Calculated properties

* Pb₅SnS₅Te (Cm), Pbᵢ⁰, cell size N_atoms = 36: HSE06 calculated widest gap near the Fermi level 0.643 eV, calculated gap between filled and empty levels 0.321 eV
* NiO (R-3m), Ge substituting for O, 1 in 32: M08-HX (remark: doubtful) calculated widest gap near the Fermi level 4.531 eV, calculated gap between filled and empty levels 4.531 eV [expt.: undoped NiO (R-3m): band gap = 3.5 eV (4 K, optical reflectivity)]